{"compound": "sodium manganese fluoride Na₂MnF₄", "space_group": "Fmmm, orthorhombic", "method": "LDA", "largest on-site spin moment [μB]": 4.019}
{"compound": "C2I4O2Pt2", "space_group": "C2/c", "system": "-2.25% biaxial strain in the (001) plane, other dimensions held", "method": "r2SCAN+D3(BJ)", "average nearest-neighbor distance [Å]": 1.878, "shortest bond length from Pt to its first coordination sphere [Å]": 1.845, "d_max from Pt to its first coordination shell [Å]": 1.845}
{"compound": "C₁₆H₆Cl₂N₄", "space_group": "P2₁/c, monoclinic", "system": "4 GPa", "method": "r²SCAN", "CBM effective mass [mₑ]": 1.64}
{"compound": "barium iron tin oxide Ba₃FeSn₂O₉", "space_group": "P3̄m1, trigonal", "system": "5 GPa", "method": "MS1", "net magnetization [Bohr magnetons per atom]": 0.27}
{"compound": "strontium indium oxide Sr₃In₂O₆", "space_group": "I4/mmm, tetragonal", "system": "+0.75% equibiaxial strain in (001)", "method": "GGA-PBEsol", "average volume per atom [Å^3/atom]": 15.8}
{"compound": "magnesium titanium oxide MgTiO₃", "space_group": "P4mm, tetragonal", "method": "SevenNet-l3i5+D3(BJ) (machine-learned potential)", "E_form [eV atom⁻¹]": -2.77, "expt.": "MgTiO3 (R-3): formation enthalpy = -1572 kJ/mol, or -3.258 eV/atom (powder, 298 K, quoted from thermochemical tables)"}
{"compound": "La1 Mn1 O6 Sb1", "space_group": "P312, trigonal", "system": "+2% equibiaxial strain in (0001)", "method": "HSE", "net magnetization [Bohr magnetons per atom]": 0.33}
{"compound": "Co-Ir-Ni compound Co₃IrNi₄", "space_group": "P4/mmm, tetragonal", "method": "GGA-PBEsol", "DOS near E_F (about ±0.2 eV) [states/eV per atom]": 1.351, "spin polarisation near the Fermi level [%]": -59.36, "largest on-site spin moment [μB]": 1.710}
{"compound": "Gd-Pt-Au-In compound Gd₃Pt₂AuIn₃", "space_group": "P6̄2m, hexagonal", "system": "using the La₃Pt₂AuIn₃ cell parameters", "method": "HSE", "theoretical energy gap [eV]": 0.00}
{"compound": "hafnium titanium silicide HfTi₃Si₂", "space_group": "Fmm2, orthorhombic", "method": "r²SCAN", "ρ [g/cm3]": 6.444, "average nearest-neighbor distance [Å]": 2.609, "unit cell dimension a [Å]": 4.989, "b-axis lattice constant [Å]": 8.924, "c-axis lattice parameter [Å]": 8.757, "mean bond length between the Hf site and its 15 nearest neighbours [Å]": 3.034}
{"compound": "Rh-Pt compound RhPt₅", "space_group": "P4/mmm, tetragonal", "system": "+1.5% equibiaxial strain in (001)", "method": "r²SCAN", "out-of-plane strain normal to (001) [%]": -2.026}
{"compound": "Ca3CuN2O", "space_group": "P4/mmm", "system": "+3% uniaxial strain along [001]", "method": "r²SCAN", "average lateral strain [%]": -0.651}